Compound	Space group	System	Method	Atomic volume [Å^3/atom]	measured
BiAsSe	No. 12	at 1 GPa	rVV10	28.3	-
Ti$_{3}$Fe$_{2}$Pd	No. 123	-	r²SCAN	13.6	-
RbCs$_{2}$P	No. 225	-	MACE-MPA-0+D3(BJ) (machine-learned potential)	37.7	-
As$_{3}$AlN$_{4}$	No. 160	-	PBEsol	15.6	-
Hg3NCl3	Pm	-	PBEsol	24.4	-
WN	No. 186	-	r²SCAN	10.1	WN (P-6m2): volume = 10.23 Å³/atom (diffraction)
SrPdO3	C2/m	-	PBEsol	13.3	-
InP	No. 36	-	PET-OMAD-S (machine-learned potential)	25.4	InP (F-43m): volume = 25.41 Å³/atom (diffraction)
Be5Cu	F-43m	-	TPSS	8.5	-
Si$_{2}$Ge$_{3}$C	No. 44	-	LDA	17.2	-
SrCaHf$_{2}$N$_{4}$	No. 99	-	r2SCAN+D3(BJ)	16.0	-
InGa3AsSb3	R3m	-	r²SCAN	28.9	-
La$_{2}$Y$_{3}$LiS$_{8}$	No. 1	-	r2SCAN+SOC	21.9	-
Ta$_{3}$NbMo$_{2}$C$_{6}$	No. 156	-	TPSS	11.0	-
TiPdAu	No. 107	-	SCAN	15.7	-
Ag$_{5}$In	No. 189	-	r2SCAN+rVV10	17.6	-
SrMg$_{4}$InPd$_{2}$	No. 71	-	PBEsol	22.4	-
Ti$_{4}$ZnInO$_{2}$	No. 187	-	PET-OMAD-S (machine-learned potential)	13.3	-
CdMg$_{3}$ZnS$_{2}$Te$_{3}$	No. 8	-	PBEsol	27.8	-
TaTi$_{3}$CN$_{3}$	No. 99	-	r²SCAN	10.0	-
Li$_{2}$O	No. 136	-	PBEsol	9.4	Li2O (Fm-3m): volume = 8.22 Å³/atom (diffraction)
GeSn$_{3}$	No. 122	-	HSE06	31.8	-
HfAuIn	No. 216	+2% biaxial strain in the (001) plane	PET-OMat-S (machine-learned potential)	22.9	-
PbBiO$_{2}$I	No. 107	-	HSE06	22.6	-
2H-WSe$_{2}$	-	-	optB88-vdW	21.5	volume = 20.15 Å³/atom (diffraction)
1T-PtS$_{2}$	-	-3% biaxial strain in the (10-10) plane	r2SCAN+D3(BJ)	17.7	unstrained PtS2 (P-3m1): volume = 18.26 Å³/atom (diffraction)
CaCd$_{3}$	No. 221	-	PBEsol	23.6	-
Ti$_{2}$GaP	No. 63	-	r²SCAN	16.0	-
Ti$_{6}$AgSn$_{2}$	No. 189	-	BEEF-vdW	18.7	-
Ni$_{2}$SiO$_{4}$	No. 227	-	r2SCAN+rVV10	9.2	volume = 9.30 Å³/atom (293 K, diffraction)
Ga$_{4}$PAs$_{2}$Sb	No. 82	-1% uniaxial strain along [110]	PBEsol	23.2	-
Ba2Zn	I4/mmm	-	OFR2	41.4	-